Calculated properties

Within r2SCAN+rVV10, Cl₆Cs₂Si (space group Fm3̄m, no. 225) (remark: doubtful: it includes the strain energy of another functional's geometry) is found to have a ΔEf of -1.87 eV/atom.
Within PBE+D3, AlIn₅P₆ (space group P31m, no. 157) is found to have an electron effective mass m* of 0.08 mₑ.
Within DFT (PBE), a CMoTi(100) slab (space group I4̄m2, no. 119) (film thickness 4.3 Å) is found to have a mean NN distance of 2.062 Å, a slab thickness between the outermost nuclei of 2.582 Å and a shortest interatomic contact of 2.011 Å.
Experimentally, bulk GaP (F-43m) has a smallest direct gap of 2.78 eV (E0 end point of the alloy series). a GaP(110) slab (film thickness 21.1 Å) was studied in WC, where its theoretical smallest direct gap equals 1.625 eV.
In the lab, H3NO6Sr2 (P-62m) shows a volume of 11.20 Å³/atom (293 K, diffraction). Within MACE-MPA-0 (machine-learned potential), H₃NO₆Sr₂ (space group P6̄2m, no. 189) is found to have a volume of 11.8 A^3/atom.
a rock-salt MgTe(001) slab (film thickness 11.9 Å) was studied in DFT (PBE), where its EA equals 4.28 eV.
A (001) film of HfO2 (about 10 Å thick) was studied in DFT (PBEsol), where its ionization potential equals 5.92 eV.
Within DFT-LDA, CNNbTi (space group I4̄m2, no. 119) is found to have a ΔEf of -1.34 eV/atom.
When Al2Ti (Cmmm) is measured, the volume is 16.09 Å³/atom (diffraction). Al₂Ti (space group Cmmm, no. 65) was studied in DFT (PBE), where its volume equals 16.0 A^3/atom.
C₃Hf₂N₃Ti₄ (space group Cm, no. 8) was studied in r2SCAN+rVV10, where its D(E) averaged from about 0.4 eV below to about 0.4 eV above EF equals 0.286 states/eV per atom.
A sheet of HfPt2S6 (space group P-31m) (1 layer) was studied in SCAN (remark: doubtful: it includes the strain energy of another functional's geometry), where its ΔEf equals -0.87 eV/atom.
MgCdGe2As4 (space group I-4) was studied in DFT (PBE), where its volume equals 25.9 A^3/atom.
ordered Mg₀.₅Zn₀.₅O (space group Pmc2₁, no. 26) was studied in PBE+D3(BJ), where its ΔEf equals -2.12 eV/atom.
NbO₅Ta (space group Pm, no. 6) was studied in PBE0@PBE, where its theoretical maximum bandgap in the neighbourhood of the Fermi energy equals 4.350 eV and its theoretical energy of the lowest unoccupied state relative to the highest occupied state equals 4.350 eV.
BrMg₂P (space group Cm, no. 8) (biaxially strained by -3% in the ordered crystal's own (112̄0) plane) was studied in DFT (PBEsol), where its theoretical maximum bandgap in the neighbourhood of the Fermi energy equals 0.217 eV and its theoretical energy of the lowest unoccupied state relative to the highest occupied state equals 0.217 eV.
an ordered CuIn₀.₅Ga₀.₅O₂(101̄0) slab (space group P3̄m1, no. 164) (film thickness 13.6 Å) was studied in DFT (PBEsol), where its surface formation energy equals 0.58 J/m2.
Within DFT (PBE), an O₄TiV(010) slab (space group Cmmm, no. 65) (film thickness 13.2 Å) is found to have a surface formation energy of 0.23 J/m2.
a CuNiSb₂(101̄0) slab (space group P3̄m1, no. 164) (film thickness 10.5 Å) was studied in DFT (r2SCAN), where its surface formation energy equals 0.73 J/m2.
Within EAM (force field), Fe₂PdPt (space group Pmmm, no. 47) is found to have a bulk elastic modulus of 187 GPa.
When bulk Ag (Fm-3m) is measured, the band gap is 0 eV (a metal, no gap). Within LDA (VWN), the (001) surface of Ag (space group Fm-3m) (6.1 Å film) is found to have a theoretical E_gap of 0.00 eV.
A (110) film of InN (about 8 Å thick) was studied in PBE+D3(BJ), where its D(E) averaged from about 0.2 eV below to about 0.2 eV above EF equals 0.239 states/eV per atom.
Within PBE0@PBE, zinc replacing magnesium (Zn_Mg) in Cd₂MgTe₃ (space group Imm2, no. 44) (1 in every 5 substituted) is found to have a theoretical maximum bandgap in the neighbourhood of the Fermi energy of 2.735 eV and a theoretical energy of the lowest unoccupied state relative to the highest occupied state of 2.735 eV.
Experimentally, OsP2 (Pnnm) has a volume of 14.64 Å³/atom (diffraction). marcasite-type OsP₂ (space group Pnnm, no. 58) was studied in PET-MAD-S 1.6 (machine-learned potential), where its volume equals 14.7 A^3/atom.
a Ge₂SeSnTe₂(112̄0) slab (space group P3m1, no. 156) (film thickness 8.5 Å) was studied in DFT (PBE), where its mean NN distance equals 2.740 Å, its slab thickness between the outermost nuclei equals 6.593 Å and its shortest interatomic contact equals 2.634 Å.
Within DFT (PBE), a Cd₂O₇V₂(110) slab (space group C2/m, no. 12) (film thickness 16.3 Å) (remark: doubtful: it includes the strain energy of another functional's geometry) is found to have a surface formation energy of 0.31 J/m2.
Within PBE+D3(BJ), platinum replacing tin (Pt_Sn) in NbSnTe₄ (space group P2/m, no. 10) (1 in every 4 substituted) is found to have a ΔE_sub of -0.09 eV.
Within LDA+U, a sheet of BiI3-type Br₃V (layer number N = 1) is found to have a maximum local spin moment of 2.026 μ_B.
Within DFT (r2SCAN), ordered LiAl₀.₇₅Ga₀.₂₅O₂ (space group P1, no. 1) is found to have a direction-averaged hole mass mh (harmonic mean) of 3.564 mₑ and an energy relative to the composition-weighted average of LiGaO₂ and LiAlO₂ in their Pna21 forms of 1.892 meV/atom.
an AlAs(110) slab (film thickness 22.3 Å) was studied in DFT (PBE), where its surface formation energy equals 0.71 J/m2.
Within DFT (PBE), a neutral cadmium antisite on the zinc site (Cd_Zn) (site 1 of 3) in Cd₂MgO₆Zn₃ (space group Cm, no. 8) (pure-element reservoirs, 36-atom supercell) is found to have a ΔEf of 1.01 eV.
Within DFT (PBEsol), a (110) film of InPbTe₂ (film thickness ~13 Å, {100}-oriented with respect to the parent cubic axes, Sn in place of the outermost Pb) is found to have a mean NN distance of 3.026 Å, a vertical height h between the lowest and highest atoms of 9.764 Å and a distance from a substituted site to the nearest host atom in the film of 2.958 Å.
A sheet of ordered GeTe₀.₅Se₀.₅ was studied in PET-MAD-S 1.6 (machine-learned potential) (remark: doubtful: it relaxed to a cell whose proportions differ from the given one's by over 8%), where its mixing enthalpy ΔH_mix with respect to GeSe and GeTe in the same 2D structure equals 10.36 meV/atom.